Simulation summary

Formula & Symmetry & Method & Remark & V/N [A^3/atom] & lab value \\
\hline
Cd$_2$Hg$_2$SeTe$_3$ & Ima2, no. 46 & PBEsol & - & 33.0 & - \\
PbGeP2 & I-42d & PBEsol & - & 22.9 & - \\
HfNb3Co8Al4 & Pm-3m & PBEsol & - & 12.9 & - \\
K2TaBiSe6 & R3 & PET-OMat-S (machine-learned potential) & doubtful: the cells may differ in a second way, such as a distortion that only some of them made, so their differences needn't come from the stated change & 30.9 & - \\
octahydridosilsesquioxane (Si$_2$O$_3$H$_2$) & - & r2SCAN+D3(BJ) & - & 11.9 & volume = 12.80 Å³/atom (29 K, diffraction) \\
LaScAg$_2$Cd$_2$Sb$_4$ & P3m1, no. 156 & PET-OMAD-S (machine-learned potential) & - & 25.9 & - \\
Zr3IrCoNiAl3 & P-62m & r2SCAN & - & 16.2 & - \\
Ti$_3$TaAl$_2$C$_2$ & P$\bar{3}$m1, no. 164 & PBEsol & - & 13.8 & - \\
YNiAu$_4$ & F$\bar{4}$3m, no. 216 & HSE06 & - & 18.9 & - \\
Cd$_8$SeTe$_7$ & Pmm2, no. 25 & Stillinger-Weber (force field) & - & 33.1 & - \\
In$_4$CuO$_7$ & C2/m, no. 12 & MACE-MPA-0 (machine-learned potential) & - & 14.2 & - \\
CsYbBr$_3$ & Pm$\bar{3}$m, no. 221 & MACE-MPA-0 (machine-learned potential) & - & 38.0 & - \\